At the DFT (PBEsol) level, IrPtRh2 [#139] shows an average volume per atom of 14.0 A^3/atom.
According to HSE06 hybrid DFT, Cu2Ga4Sc [#166] has a calculated E_g of 0.00 eV.
According to DFT (PBEsol), AuGaTe2 [#122] (on the lattice of AuInTe2) has a lowest Γ-point phonon frequency excluding acoustic modes (imaginary reported as negative) of 28.03 cm⁻¹.
According to PET-MAD-S 1.6+D3(BJ) (machine-learned potential), I5InK4 [#87] has a c44 of 3.08 GPa, a highest Gamma-point phonon wavenumber of the calculated cell of 119.7 cm⁻¹, a VRH Poisson's ratio of 0.292, a polycrystalline longitudinal sound velocity of 2.536 km s⁻¹, a transverse wave speed c_T in a polycrystalline solid of 1.375 km s⁻¹ and a Debye temperature (elastic) of 130.9 K.
According to r2SCAN meta-GGA, CuRh2Zr [#123] has a bulk resistivity at room temperature of 19.5 micro-ohm cm.
At the r²SCAN+D3(BJ) level, silicon phosphide [#166] (+1% biaxial strain in the (0001) plane) shows a calculated minimum direct energy gap of 2.173 eV. When unstrained SiP (Cmc21) is measured, the band gap is 1.71 eV.
According to r2SCAN meta-GGA, BeHgMnTe3 [Imm2] (remark: not the ground state) has a m_h* (harmonic average over directions) of 0.207 m_0 and a maximum local spin moment of 4.522 μ_B.
At the DFT (PBEsol) level, BiGaO6S [#149] shows a c13 of 96.99 GPa, a c33 of 220.9 GPa, a c44 of 76.29 GPa, a VRH Poisson's ratio of 0.311, a polycrystalline longitudinal sound velocity of 6.244 km s⁻¹ and a transverse wave speed c_T in a polycrystalline solid of 3.269 km s⁻¹.